Simulation summary

PdSb$_2$Sr$_3$ (space group Pnma) was studied in DFT-HSE06, where its calculated lowest direct bandgap equals 0.67 eV and its bandgap calculated with spin–orbit coupling (SOC) equals 0.60 eV.
Y2MgTe4 (space group Fd-3m) was studied in DFT-HSE06, where its calculated lowest direct bandgap equals 1.30 eV and its bandgap calculated with spin–orbit coupling (SOC) equals 0.99 eV.
Within DFT-HSE06, AgO$_{48}$Si$_{23}$ (space group P1) is found to have a calculated lowest direct bandgap of 2.22 eV.
Experiment gives Cu2SiTe4Zn (I-42m) a band gap of 1.47 eV (stannite, 300 K, direct) and a band gap of 1.47 eV (tetragonal). Within DFT-HSE06, stannite Cu$_2$SiTe$_4$Zn is found to have a calculated lowest direct bandgap of 1.16 eV and a bandgap calculated with spin–orbit coupling (SOC) of 0.81 eV.
Within DFT-HSE06, Bi$_2$OSe$_2$ (space group C2/m) is found to have a calculated lowest direct bandgap of 1.54 eV.
Within DFT-HSE06, Cl$_4$GdNa (space group P$\bar{1}$) is found to have a calculated lowest direct bandgap of 5.72 eV and a bandgap calculated with spin–orbit coupling (SOC) of 5.46 eV.
Measurements on CuDySe3Sr (Pnma) find a smallest direct gap of 2.14 eV (powder, optical absorption). Within DFT-HSE06, CuDySe₃Sr (space group Pnma) (remark: 4f levels left out) is found to have a calculated lowest direct bandgap of 1.89 eV.
Experimentally, Al2Ca5Sb6 (Pbam) has a band gap of 0.5 eV, an optical gap of 0.65 eV (Ca5Ga2As6 type, optical absorption) and a density of 4.26 g/cm³ (Ca5Ga2As6 type, single crystal, directly measured density, not X-ray). Within HSE06+D3, Al$_2$Ca$_5$Sb$_6$ (space group Pbam) is found to have a calculated lowest direct bandgap of 0.60 eV, a bandgap calculated with spin–orbit coupling (SOC) of 0.51 eV, a crystallographic density D$_x$ of 4.59 g/cm3 and a decomposition energy ΔE$_d$ (compound minus competing phases) of -20 meV atom⁻¹.
MgCdZn2Te4 (space group I-4) was studied in DFT-HSE06, where its calculated lowest direct bandgap equals 2.23 eV.
Within DFT-HSE06, AgCuGaInTe$_4$ (space group I$\bar{4}$) is found to have a calculated lowest direct bandgap of 1.09 eV, a crystallographic density D$_x$ of 5.86 g/cm3 and a decomposition energy ΔE$_d$ (compound minus competing phases) of 6 meV atom⁻¹.
Within r2SCAN+rVV10, SbSe$_4$Te (space group P2) is found to have a calculated lowest direct bandgap of 0.81 eV and a bandgap calculated with spin–orbit coupling (SOC) of 0.51 eV.
Br$_3$Cl$_3$GdK$_3$ (space group R3) was studied in DFT-HSE06, where its calculated lowest direct bandgap equals 6.00 eV and its bandgap calculated with spin–orbit coupling (SOC) equals 5.69 eV.
Within DFT-HSE06, ordered CuBSe$_{1.5}$S$_{0.5}$ (space group C2) is found to have a calculated lowest direct bandgap of 2.36 eV, a bandgap calculated with spin–orbit coupling (SOC) of 2.33 eV, a crystallographic density D$_x$ of 5.34 g/cm3 and a decomposition energy ΔE$_d$ (compound minus competing phases) of 6 meV atom⁻¹.
BaSrHfZrO6 (space group F-43m) was studied in DFT-HSE06, where its calculated lowest direct bandgap equals 5.00 eV.
Within DFT-HSE06, Dy$_2$HfO$_5$ (space group P$\bar{1}$) (remark: 4f levels left out) is found to have a calculated lowest direct bandgap of 5.70 eV.
Within DFT-HSE06, ClO₃SnTb (space group C2/m) (remark: 4f levels left out) is found to have a calculated lowest direct bandgap of 4.97 eV and a bandgap calculated with spin–orbit coupling (SOC) of 4.92 eV.
When In2Se3 (phase not stated) is measured, the smallest direct gap is 1.42 eV (direct). Within DFT-HSE06, indium sesquiselenide (space group P$\bar{3}$m1) is found to have a calculated lowest direct bandgap of 1.16 eV.
Lu$_2$O$_7$Zr$_2$ pyrochlore was studied in DFT-HSE06, where its calculated lowest direct bandgap equals 4.08 eV, its bandgap calculated with spin–orbit coupling (SOC) equals 4.00 eV, its crystallographic density D$_x$ equals 7.62 g/cm3 and its decomposition energy ΔE$_d$ (compound minus competing phases) equals 95 meV atom⁻¹.
Within DFT-HSE06, BHO$_9$P$_2$RbSc (space group P$\bar{1}$) is found to have a calculated lowest direct bandgap of 7.08 eV.
O$_6$PtSr$_4$ (space group R$\bar{3}$c) was studied in DFT-r2SCAN, where its calculated lowest direct bandgap equals 2.66 eV.
Within DFT-HSE06, LiSbSe$_2$ (space group Pnma) is found to have a calculated lowest direct bandgap of 2.00 eV and a bandgap calculated with spin–orbit coupling (SOC) of 1.79 eV.
Within r2SCANh, PtSe (space group P4$_2$/mmc) is found to have a calculated lowest direct bandgap of 1.09 eV, a crystallographic density D$_x$ of 10.58 g/cm3 and a decomposition energy ΔE$_d$ (compound minus competing phases) of -25 meV atom⁻¹.
O$_6$PbTi$_2$ (space group Pbcn) was studied in DFT-HSE06, where its calculated lowest direct bandgap equals 3.38 eV.
Within DFT-HSE06, S$_6$Sb$_3$Tb (space group P2$_1$/m) (remark: 4f levels left out) is found to have a calculated lowest direct bandgap of 1.53 eV.